Sc2Ni12P7 (P-6): calculated and measured properties

### Volume
| source | value | notes |
|---|---|---|
| r²SCAN | 11.73 Å³/atom | calculated |
| GGA-PBEsol | 11.56 Å³/atom | calculated |
| GGA-PBE | 11.94 Å³/atom | calculated |
| lab | 12.03 Å³/atom | diffraction |
| lab | 12.20 Å³/atom | 295 K, diffraction |

### Lattice constant a
| source | value | notes |
|---|---|---|
| GGA-PBE | 8.975 Å | calculated |
| r²SCAN | 8.919 Å | calculated |
| lab | 9.074 Å | 295 K, diffraction |
| lab | 9.013 Å | diffraction |

### Lattice constant c
| source | value | notes |
|---|---|---|
| GGA-PBE | 3.595 Å | calculated |
| r²SCAN | 3.574 Å | calculated |
| lab | 3.59 Å | diffraction |